formula & space group & case & functional & remark & result & lab value \\
\hline
tetragonal V$_{3}$Sn & #123 & - & BEEF-vdW & - & theoretical E$_{gap}$ 0.00 eV & V3Sn (Pm-3n): band gap = 0 eV (a metal, no gap) \\
orthorhombic cadmium stannate & - & under biaxial strain of -2.4% in the (100) plane & DFT-r2SCAN & - & strain energy 11.80 meV atom⁻¹; ⟨σ$_{∥}$⟩ (tension positive) -6.364 GPa & - \\
cubic Ba$_{2}$ScVO$_{6}$ & #225 & - & DFT-HSE06 & - & theoretical lowest direct bandgap 2.805 eV & - \\
trigonal SnSiTe$_{3}$ & #162 & - & r2SCAN+rVV10 & - & volume 31.4 Å3/atom & - \\
tetragonal Ti$_{7}$Al & #123 & - & BLYP & doubtful: the average over energy may be far from the value at the Fermi level itself, and can even change the other way & N(E) within ~0.2 eV of E$_{F}$ 1.356 states/eV per atom & - \\
monoclinic LaY$_{3}$Pd$_{4}$O$_{10}$ & #6 & under biaxial strain of -2.4% in the (001) plane & DFT-HSE06 & - & theoretical E$_{gap}$ 3.08 eV & - \\
tetragonal Ag$_{2}$SiSn & #123 & - & DFT-HSE06 & doubtful & ⟨v$_{F}$⟩ 11.50 10⁵ m/s & - \\
monoclinic Cu$_{2}$HgSiSeS$_{2}$Te & #8 & [100] axis strained uniaxially by -1.5% & DFT-r2SCAN & - & strain energy 1.467 meV atom⁻¹; uniaxial stress (+ tensile, − compressive) -1.399 GPa & - \\
orthorhombic ScGaAl$_{2}$N$_{4}$ & #65 & under biaxial strain of +2% in the (100) plane & B3PW91 & - & theoretical E$_{gap}$ 3.80 eV & - \\
cubic NiS (nickel(II) sulfide) & #225 & - & PBEsol+DMFT & - & largest screened d-shell local moment in the paramagnetic phase 0.183 Bohr magnetons; maximum short-time (τ = 0) d-shell moment 1.074 Bohr magnetons; quasiparticle mass enhancement factor m*/m$_{b}$ 1.530 & - \\
orthorhombic In$_{3}$AlAs$_{3}$Sb & #25 & at 1 GPa & CHGNet 0.3.0 (machine-learned potential) & doubtful: it relaxed to a cell whose proportions differ from the given one's by over 8% & lowest optical phonon frequency at Γ (imaginary shown as negative) 13.15 cm-1 & - \\
tetragonal NbRh$_{2}$Sn & #139 & - & DFT-r2SCAN & - & theoretical E$_{gap}$ 0.00 eV & - \\